First-principles data

At the r²SCAN level, LiFe2IO6 (space group R3) (lattice fixed to that of LiNi2IO6) shows a calculated minimum direct band gap of 1.484 eV.
At the GGA-PBEsol level, SrZnGaN (space group P4/nmm) (remark: doubtful) shows a DOS near EF (about ±0.2 eV) of 0.264 states/eV per atom.
According to GGA-PBEsol, Ca2BiSb2 (space group Immm) has a lowest zone-center optical phonon frequency (negative if imaginary) of 47.14 cm-1.
At the PBEsol+D3 level, barium silicofluoride (BaSiF6) (space group Fm-3m) shows a bulk modulus B of 49 GPa.
At the GGA-PBEsol level, Sc3InN4 (space group I4/mmm) (-2% [001] uniaxial strain) shows a V/N of 11 Å^3/atom.
At the GGA-PBEsol level, TaCoRh (space group C2/m) (under biaxial strain of -0.5% in the (001) plane) (remark: without LO-TO splitting) shows a highest optical phonon frequency at Γ of 259 cm-1.
At the N12-SX level, RbO2Cl (space group Cmcm) shows a calculated minimum direct band gap of 4.863 eV.
According to MACE-MPA-0 (machine-learned potential), La2ZnSi (space group Fm-3m) has a ΔEf of -0.5 eV atom⁻¹.
At the r²SCAN level, Au2HgSnS3Te (space group Cm) shows an avg. NN distance at the Au site (4 neighbors) of 2.683 angstrom.
At the GGA-PBEsol level, NbNiCu (space group I4mm) (remark: without LO-TO splitting) shows a highest optical phonon frequency at Γ of 260 cm-1.
According to HSE, TiZr4 (space group I4/m) has a DOS near EF (about ±0.2 eV) of 0.998 states/eV per atom, a shear modulus (VRH average) of 40.90 GPa, a VRH Young's modulus of 107.2 GPa, an elastic modulus C11 of 139.2 GPa, an elastic modulus C12 of 60.84 GPa and an elastic modulus C13 of 82.02 GPa.
At the r²SCAN level, MgMnCo4Au2N2 (space group I4/mmm) (remark: without LO-TO splitting) shows a highest optical phonon frequency at Γ of 639 cm-1.
According to OFR2, MgIr2Sn2 (space group P-3m1) (under biaxial strain of -1.5% in the (11-20) plane) has a DOS near EF (about ±0.2 eV) of 0.398 states/eV per atom, an energy difference ΔE with respect to the unstrained lattice of 6.460 meV/atom and an average of the two in-plane principal stresses (tension taken as positive) of -3.958 GPa.
At the r²SCAN level, MgYAu2Cd2 (space group P-3m1) (+1.5% biaxial strain in the (0001) plane, other dimensions held) shows a DOS near EF (about ±0.2 eV) of 0.454 states/eV per atom, an energy difference ΔE with respect to the unstrained lattice of 6.674 meV/atom and an average of the two in-plane principal stresses (tension taken as positive) of 3.266 GPa.
At the PBEsol0 level, CuAlBr4 (space group I-4) (on the lattice of CuAlCl4) shows a calculated minimum direct band gap of 4.987 eV. As measured, unstrained CuAlBr4 (P-42c) has an optical gap of 4.39 eV (powder, diffuse reflectance onset).
At the r²SCAN level, Nb2V2GeSi (space group P4mm) shows a lowest zone-center optical phonon frequency (negative if imaginary) of 124.8 cm-1.
At the HSE level, YZrZn2 (space group Fm-3m) shows a bulk modulus B of 83 GPa.
At the r2SCAN-L level, Ca2HgGe (space group Fm-3m) shows a ΔEf of -0.6 eV atom⁻¹.
At the GGA-PBEsol level, zinc(II) sulfide (ZnS) (space group R3m) (lattice fixed to that of ZnSe) shows a calculated bandgap of 1.5 eV. In experiments on unstrained ZnS (F-43m), the band gap is 3.7 eV (295 K, optical transmission).
According to PET-OMAD-S (machine-learned potential), WGe5C6 (space group C222) (external pressure of 3 GPa) (remark: without LO-TO splitting) has a highest optical phonon frequency at Γ of 790 cm-1.
At the RPA@r2SCAN level, NaZnAs (space group P-6m2) shows a ΔEf of -0.5 eV atom⁻¹.
According to PET-OMat-S (machine-learned potential), Ga5AlSb6 (space group C222) (remark: without LO-TO splitting) has a highest optical phonon frequency at Γ of 304 cm-1.
According to r²SCAN, BaPt2As2 (space group I4/mmm) has a DOS near EF (about ±0.2 eV) of 0.428 states/eV per atom, a free-carrier plasma energy averaged over all directions of 5.072 eV, an ab-plane unscreened plasma frequency of 5.616 eV, a product of resistivity and electron mean free path, averaged over directions of 14.26 10⁻¹⁶ Ω m², an ab-plane ρ × λ of 12.14 10⁻¹⁶ Ω m² and a ρλ product along [001] of 21.93 10⁻¹⁶ Ω m².
According to HSE, KSbTe2 (space group R-3m) (remark: doubtful) has a hole effective mass (harmonic mean over directions) of 0.932 m_0.